Calculated properties

Experimentally, Sr2CaWO6 (double perovskite, P21/c) has a band gap of 3.51 eV (powder, optical gap quoted from earlier work). Calculations on cubic Sr2CaWO6 with GGA-PBE yield a calculated energy gap of 2.78 eV.

Measurements on Cd0.5Zn0.5S0.5Se0.5 (wurtzite, P63mc) find a band gap of 2.45 eV (film, 300 K, optical transmission). Calculations on CdZnSSe [Pmm2] with LDA yield a calculated energy gap of 0.61 eV.

Experiment gives unstrained GaSe (R3m) a band gap of 2.1 eV (Photoluminescence). With GW (G0W0 from PBEsol), we obtain for γ-GaSe [R3m] (+2% biaxial strain in the (0001) plane) a calculated energy gap of 1.33 eV.

When HfTiO4 (orthorhombic, Pbcn) is measured, the optical gap is 3.42 eV (film, annealed, indirect allowed transition, XPS Hf:Ti 0.38:0.62, optical absorption). Calculations on HfTiO4 [I-4m2] (+2.4% (001) biaxial strain) with PBEsol0 yield a calculated energy gap of 4.28 eV.